Formula, Space group, Case, Method, Remark, net spin moment [μ_B/atom], expt.
orthorhombic CdZn₂Ti₃, #65, lattice parameters set to Ti₃Zn₂Ga values, SOGGA, -, 0.00, -
cubic CuPdRb₂F₆, #225, -, DFT-LDA, -, 0.00, -
tetragonal InNi₂Pd, #123, -, HSE, doubtful: it relaxed to a cell whose proportions differ from the given one's by over 8%, 0.40, -
eta-Mn₃N₂, #139, -1.5% equibiaxial strain in (001), TM, -, 0.00, -
L12 CrNi3, Pm-3m, +2% uniaxial strain along [001], LAK, -, 1.09, -
rhombohedral Al₃PdTi₂, #166, -, HSE, -, 0.43, -
hexagonal Co₃N, #182, -, PBEsol+SOC, -, 0.67, -
VSTe, P3m1, -, TASK, -, 0.48, -
cubic Ga₄Mn, #229, +2% equibiaxial strain in (001), HISS, -, 0.00, -
tetragonal Ga₂Ti₄VTa, #139, "+2% equibiaxial strain in (001), other strain components zero", r²SCAN, -, 0.33, -
trigonal CrHfSi₂C₄, #156, -, rMS-RPBEl, -, 0.25, -
orthorhombic Au₅Ti, #65, -, vdW-DF-C09, -, 0.10, -
CoNi2Ga, P4/mmm, -, DFT-LDA, -, 0.41, -
CdMn2SnO6, R3, -, HSE, -, 0.80, -
tetragonal FePdOTe, #129, at 3 GPa, HSE, -, 1.06, -
BaIrSiO6, P312, -2% uniaxial strain along [11-20], HSE, -, 0.33, -
MnGaSn, I4mm, +1.5% biaxial strain in the (001) plane, GGA-PBEsol, -, 0.00, -
monoclinic GaMoOBr₄, #5, -, DFT-LDA, -, 0.14, -
Gd2Rh6BC, Fm-3m, -, LDA+U, -, 1.39, -
LaMn2Si2, I4/mmm, -, TM, -, 0.75, "net moment 0.688 μB/atom (give or take 0.08, the ferromagnetic component of a canted order, at 3 K, by neutron diffraction, on a powder)"
tetragonal Ni₃Rh, #139, lattice parameters set to CoNi₃ values, r2SCAN+rVV10, -, 0.76, -
rhombohedral FeCsF₆, #166, -, HSE, -, 0.38, -
tetragonal Ni₂CoFe, #123, "+2% equibiaxial strain in (001), other strain components zero", r2SCAN+SOC, -, 1.50, -
orthorhombic Mn₂BaSb₂, #69, -, SCAN+rVV10, -, 1.66, -